HgCd3STe3 (R3m)
functional: HSE06
calculated band gap: 0.64 eV

Ru3Mo (Pmmn)
functional: MS-PBEl
remark: doubtful: it includes the strain energy of another functional's geometry
formation energy: -0.04 eV/atom

BiSn4In4Sb3 (P-43m)
functional: HSE06
highest zone-centre vibration of the computed cell: 106.8 cm⁻¹

GaKTe2 (I4/mcm)
functional: HSE06
formation energy: -0.82 eV/atom

Ga7N2P2As3 (R3m), +0.75% equibiaxial strain in (0001)
functional: r2SCAN
strain normal to the (0001) plane: -0.333 %

TlAlK2I6 (R3), in the K2ScTlI6 lattice
functional: PBEsol
static dielectric constant: 12.2

AlReB4 (P6/mmm)
functional: HSE12s
lowest optical phonon at the zone centre (negative if imaginary): -32.85 cm⁻¹

Al2MnS2Se2 (P1)
functional: HSE06
calculated band gap: 3.36 eV

GeSiO3 (R-3)
functional: LDA
remark: doubtful: it relaxed to a cell whose proportions differ from the given one's by over 8%
volume: 11.5 Å³/atom

half-Heusler MgCuSb (F-43m)
functional: LDA
volume: 18.8 Å³/atom
experiment: volume 19.55 Å³/atom (diffraction)

In2CO (P-4m2)
functional: PET-OMat-S (machine-learned potential)
lowest optical phonon at the zone centre (negative if imaginary): 117.2 cm⁻¹
mean lattice thermal conductivity at 300 K: 29.86 W/(m K)
lattice thermal conductivity across the c axis at 300 K: 33.48 W/(m K)
lattice thermal conductivity along the c axis at 300 K: 22.60 W/(m K)
mean lattice thermal conductivity at 300 K with a single isotope of each element: 30.07 W/(m K)

Al3InPAs3 (Pmm2)
functional: HSE06
calculated band gap: 1.95 eV

MgLiCsS2 (I-4m2)
functional: r2SCAN
volume: 24.9 Å³/atom

SnTaSe2 (P-6m2)
functional: HSE12s
calculated band gap: 0.00 eV

Ga5InP6 (R3)
functional: GFN1-xTB (tight binding)
volume: 22.9 Å³/atom

AgCu2Sn4 (R-3m)
functional: r2SCAN
lattice constant a: 4.369 Å
lattice constant c: 27.12 Å
density: 7.886 g/cm³
mean distance to the nearest neighbour: 2.711 Å

ordered PbSe1.5S0.5 (Fmm2)
functional: BEEF-vdW
volume: 27.7 Å³/atom

SbNbO4 (Cmc21), -1.6% equibiaxial strain in (001)
functional: HSE06
calculated smallest direct gap: 3.575 eV
energy relative to the unstrained cell: 5.100 meV/atom
mean in-plane stress, positive in tension: -3.683 GPa
experiment: unstrained SbNbO4 (Pna21): band gap 3.1 eV (powder, diffuse reflectance)

ScFr3F6 (I4/m)
functional: PBEsol
volume: 22.6 Å³/atom

CaGe2Br6 (R-3m)
functional: PBE0
calculated smallest direct gap: 3.824 eV

Cu4CdSrO6 (Pmm2), +3.6% biaxial (001) strain at constant perpendicular cell length
functional: PBEsol
remark: doubtful: two programs disagree under PBEsol
energy relative to the unstrained cell: 28.64 meV/atom

MoPt2-type Pt2V (Immm), -1% equibiaxial strain in (001)
functional: PET-MAD-S 1.6 (machine-learned potential)
energy relative to the unstrained cell: 3.661 meV/atom
mean in-plane stress, positive in tension: -4.100 GPa

InGaY4N6 (Cm)
functional: r2SCAN
density: 5.444 g/cm³
mean distance to the nearest neighbour: 2.154 Å
lattice constant a: 11.93 Å
lattice constant b: 3.800 Å
lattice constant c: 8.404 Å
β of the conventional cell: 92.12 °

FeGeN2 (P63/mmc)
functional: PBEsol
density of states within about 0.2 eV of the Fermi level: 0.415 states/eV per atom
spin polarisation near the Fermi level: -13.22 %
shear modulus (Hill average): 114.8 GPa
Young's modulus (Hill average): 290.5 GPa
elastic constant C11: 303.9 GPa
elastic constant C12: 118.4 GPa